Simulation summary

Q: What does DFT (PBEsol) give for a neutral Sn-on-Sb antisite in MnSnSb2O8 (Cmmm) (24-atom cell, from the pure elements) (remark: not the ground state)?
A: The formation energy is -1.28 eV.

Task: estimate the DFT (PBEsol) result for RuPd3Ni2 (P2/m, #10) (remark: doubtful: it relaxed to a cell whose proportions differ from the given one's by over 8%).
Answer: theoretical energy band gap 0.00 eV

Q: What does r²SCAN+D4+SOC give for the point defect As_Te (next to 2 Cd and 2 Zn) in Cd3ZnS2Te2 (Pmm2, #25) (1-in-8 replacement) (remark: doubtful: it includes the strain energy of another functional's geometry)?
A: The substitution energy is 1.28 eV.

Q: What does PET-OMat-S (machine-learned potential) give for CrRu3Pt2 (Pm, #6)?
A: The formation energy from the elements is -0.05 eV per atom.

Task: estimate the DFT (r2SCAN) result for a (100) film of K2NaNbSe4 (about 12 Å thick (on the ordered crystal's own axes)).
Answer: ionisation energy 5.92 eV

Q: What does hybrid DFT (HSE06) give for the (001) La2GaTe surface (Cmcm, #63) (17.4-Å-thick slab)?
A: The theoretical energy band gap is 0.00 eV.

Task: estimate the DFT (r2SCAN) result for the (010) surface of Zr3S (Cmcm) (5.0 Å film).
Answer: surface energy γ 1.83 J/m^2

Task: estimate the hybrid DFT (HSE06) result for the (110) BaCuMnSe3 surface (Cmcm, #63) (11.4-Å-thick slab).
Answer: theoretical energy band gap 0.00 eV

Q: What does PET-OMat-S (machine-learned potential) give for HfRuPtSi2 (I-4m2, #119)?
A: The Hill shear modulus is 83.73 GPa, the Young's modulus (Voigt–Reuss–Hill average) is 220.1 GPa, the elastic stiffness coefficient c11 is 291.0 GPa, the elastic stiffness coefficient c12 is 174.6 GPa, the elastic stiffness coefficient c13 is 123.2 GPa and the elastic stiffness coefficient c33 is 352.8 GPa.

Q: What does MACE-MPA-0 (machine-learned potential) give for V2RhC (R3m, #160) (remark: without LO-TO splitting)?
A: The highest optical phonon frequency at Γ is 529 cm^-1.

Task: estimate the PET-OMat-S (machine-learned potential) result for the point defect Ti_Zr in Zr2Pd9Ge (P4/mmm, #123) (1-in-4 replacement).
Answer: substitution energy 0.75 eV

Q: What does hybrid DFT (HSE06) give for the point defect Zn_Cd in CdF2 (P42/mnm, #136) (1-in-8 replacement)?
A: The theoretical width of the largest electronic gap close to E_F is 5.029 eV and the theoretical HOMO-LUMO gap is 5.029 eV.
In experiments on undoped CdF2 (Fm-3m), the band gap is 8.0 eV (approximate).

Task: estimate the DFT (r2SCAN) result for Ag3Sn (I4/mmm, #139).
Answer: formation energy from the elements 0.04 eV per atom
When Ag3Sn (Pmmn) is measured, the formation enthalpy is -18.76 kJ/mol (298.15 K, solid-state EMF at 327-427 K).

Task: estimate the DFT (PBEsol) result for the (010) Sr4SSe3 surface (P2/c, #13) (8.7-Å-thick slab).
Answer: E_vac − E_CBM 2.24 eV

Q: What does AM05 give for Be2Zn4SSe5 (P3m1, #156)?
A: The theoretical width of the largest electronic gap close to E_F is 1.721 eV and the theoretical HOMO-LUMO gap is 1.721 eV.

Task: estimate the PET-OMAD-S+D3(BJ) (machine-learned potential) result for a freestanding sheet of GaAlSeS (P3m1, #156) (1 monolayer).
Answer: cleaving energy 0.46 J/m^2

Q: What does r²SCAN+SOC give for the (10-10) surface of ScHfP2 (R-3m) (5.3 Å film)?
A: The workfunction is 4.23 eV.

Q: What does DFT (PBEsol) give for the point defect B_C (site 2 of 4) in Hf5Ti2C7 (P-1, #2) (1-in-14 replacement)?
A: The density of electronic states g(E) within roughly 0.4 eV on either side of the Fermi level is 0.175 states/eV per atom.

Q: What does MS0 give for the neutral point defect V_S (site 2 of 3) in Na5InS4 (P21/m, #11) (pure-element reservoirs, 40-atom supercell) (remark: doubtful: it includes the strain energy of another functional's geometry)?
A: The formation energy is 2.84 eV.

Q: What does DFT (PBEsol) give for Cl substituting for Se (site 1 of 2) in NaRhSe2 (R3m) (12.5% Cl)?
A: The theoretical width of the largest electronic gap close to E_F is 0.377 eV and the theoretical HOMO-LUMO gap is 0.000 eV.

Q: What does HISS give for the (010) surface of TiNi2CuAl2 (Amm2) (8.5 Å film) (remark: doubtful: it includes the strain energy of another functional's geometry)?
A: The surface energy γ is 1.58 J/m^2.

Q: What does DFT (PBEsol) give for the (100) V2O3 surface (C2/m, #12) (19.9-Å-thick slab)?
A: The density of electronic states g(E) within roughly 0.2 eV on either side of the Fermi level is 0.528 states/eV per atom.

Q: What does optB88-vdW give for Ti2MoC2N (Imm2, #44)?
A: The density of electronic states g(E) within roughly 0.4 eV on either side of the Fermi level is 0.389 states/eV per atom.

Q: What does DFT (r2SCAN) give for the (100) MgNi2P2 surface (I4/mmm, #139) (9.6-Å-thick slab)?
A: The workfunction is 4.50 eV.